First-principles data

Crystal  Symmetry  Case  Method  Remark  Result  expt.
MnZrO₃  No. 148  -  PBE+U  -  atomic volume 12.6 Å³/atom  -
zinc-blende Si₀.₅Sn₀.₅  -  -  WC  -  electron effective mass 0.13 mₑ  -
La₃Sc₃Tl₂C₂  No. 115  -  PET-MAD-S 1.6 (machine-learned potential)  -  atomic volume 23.7 Å³/atom  -
ordered ZnS₀.₅Se₀.₅  No. 115  (110) in-plane biaxial strain of -1.5%  GLLB-SC  -  direction-averaged hole mass m_h (harmonic mean) 0.409 mₑ  -
SnSi5Ge6  C2  -  DFT-PBEsol  -  formation energy 0.04 eV per atom  -
HfGe  No. 164  -  DFT (LDA)  -  atomic volume 19.2 Å³/atom  -
NiCu₂  No. 139  fixed PtCu₂ cell  DFT-PBEsol  -  ⟨v_F⟩ 4.199 10⁵ m/s; ħω_p (directional average) 5.361 eV; ħω_p,ab 5.369 eV; intraband plasma energy for polarisation parallel to the c axis 5.345 eV; bulk resistivity × MFP, directional mean 8.517 10⁻¹⁶ Ω m²; in-plane ρ_0 × λ (⊥ c) 7.969 10⁻¹⁶ Ω m²  -
TaMoSe₄  No. 8  (100) in-plane biaxial strain of +2%  PBE+D3(BJ)  -  longest Se–X distance (X = first-shell neighbor) 2.593 Å; out-of-plane strain normal to (100) -0.858 %  -
HfGeSi₂O₈  No. 21  -  DFT (r2SCAN)  -  atomic volume 10.3 Å³/atom  -
TaNbO₅  No. 10  (001) in-plane biaxial strain of +1.5%  MACE-MPA-0 (machine-learned potential)  doubtful: it relaxed to a cell whose proportions differ from the given one's by over 8%  atomic volume 17.9 Å³/atom  -
HfTaN₂  No. 12  -  PET-OMAD-S (machine-learned potential)  -  formation energy -1.34 eV per atom  -
double perovskite Ba₂FeMoO₆  -  -  DFT-PBEsol  -  DOS within ~0.2 eV of E_F 0.193 states/eV per atom; spin polarization near the Fermi level -100 %; maximum local spin moment 3.874 μB  ordered moment 4.1 μB (for Fe, 10 K, neutron powder diffraction)
CuZrH6  R-3m  -  DFT (r2SCAN)  -  DOS within ~0.2 eV of E_F 0.157 states/eV per atom  -
Sn4C3Ge  R3m  -  rev-vdW-DF2  -  DOS within ~0.2 eV of E_F 0.218 states/eV per atom  -
TaNbC2  P-6m2  +1.5% biaxial strain in the (10-10) plane  DFT-PBEsol  -  cell parameter along the c axis 5.796 Å; density 10.71 g cm⁻³; average nearest-neighbor distance 2.263 Å; d_min(C–first shell) 2.261 Å; longest C–X distance (X = first-shell neighbor) 2.280 Å; out-of-plane strain normal to (101̄0) -0.941 %  -
tetragonal ZrOS  P4/nmm  +3% uniaxial strain along [110]  DFT-PBEsol  -  calculated lowest direct bandgap 0.693 eV  -
sulvanite-type Cu₃NbS₄  -  -  DFT-PBE  without LO-TO splitting  maximum zone-center phonon frequency (no LO-TO splitting) 420 1/cm  highest zone-centre phonon 440 cm⁻¹ (infrared reflectivity)
CaFe₂S₄  No. 141  under an applied pressure of 3 GPa  revPBE  -  calculated VBM–CBM gap 0.00 eV  -
Li₂Mn₃SbO₈  No. 12  -  DFT-PBE  -  DOS within ~0.4 eV of E_F 0.180 states/eV per atom; spin polarization near the Fermi level 15.06 %; maximum local spin moment 3.579 μB  -
6H-SiC  -  initial structure: P63mc, variant 2  rev-vdW-DF2  -  atomic volume 10.4 Å³/atom  volume 10.36 Å³/atom (6-layer polytype, diffraction)
TaWNi₆  No. 187  -  EAM (force field)  without LO-TO splitting  maximum zone-center phonon frequency (no LO-TO splitting) 297 1/cm  -
LiBO2  P21/c  -1% biaxial strain in the (001) plane  DFT-PBEsol  -  E(ε) − E(0) 0.853 meV atom⁻¹; half-trace of the in-plane stress tensor (compression negative) -1.524 GPa  -
In₃SbSe₆  -  atomically thin sheet  HSE03  -  calculated VBM–CBM gap 0.56 eV  -
TiMo3  Cmmm  on the lattice of WMo3  DFT (r2SCAN)  -  average nearest-neighbor distance 2.724 Å; ⟨d_NN⟩ (Ti site, 8-fold coordination) 2.744 Å  -
InGa5N6  Cm  on the lattice of InAl5N6  rev-vdW-DF2  -  calculated VBM–CBM gap 1.62 eV  -
beta-quartz SiO₂  -  (0001) in-plane biaxial strain of -1.6%  Vashishta (force field)  -  lowest optical phonon frequency at Γ (imaginary shown as negative) -108.3 1/cm  -
ordered Ge₀.₅Si₀.₅O₂  No. 20  -  MACE-MPA-0 (machine-learned potential)  -  atomic volume 15.7 Å³/atom  -
ZnZr₂NiIn  No. 65  under an applied pressure of 10 GPa  DFT-PBE  -  atomic volume 17.1 Å³/atom  -
AuCuSn₂  No. 164  (0001) in-plane biaxial strain of +3%  DFT-PBEsol  -  a-axis length 4.357 Å; cell parameter along the c axis 15.50 Å; density 9.731 g cm⁻³; average nearest-neighbor distance 2.667 Å; d_min(Au–first shell) 2.565 Å; out-of-plane strain normal to (0001) -1.770 %  -
IrCuAl  F-43m  -  WC  -  DOS within ~0.2 eV of E_F 0.450 states/eV per atom; ⟨v_F⟩ 4.954 10⁵ m/s  -
KY₂CuS₄  No. 63  (001) in-plane biaxial strain of +0.5%  DFT-PBEsol  -  direction-averaged hole mass m_h (harmonic mean) 0.640 mₑ; E(ε) − E(0) 0.401 meV atom⁻¹; half-trace of the in-plane stress tensor (compression negative) 0.583 GPa  -
ordered Si₀.₅Ge₀.₅  No. 164  fixed SiSn cell  PET-MAD-S 1.6 (machine-learned potential)  without LO-TO splitting  maximum zone-center phonon frequency (no LO-TO splitting) 385 1/cm  Si0.5Ge0.5 (diamond-type random alloy, Fd-3m): highest zone-centre phonon 490 cm⁻¹ (film, 300 K, Raman scattering)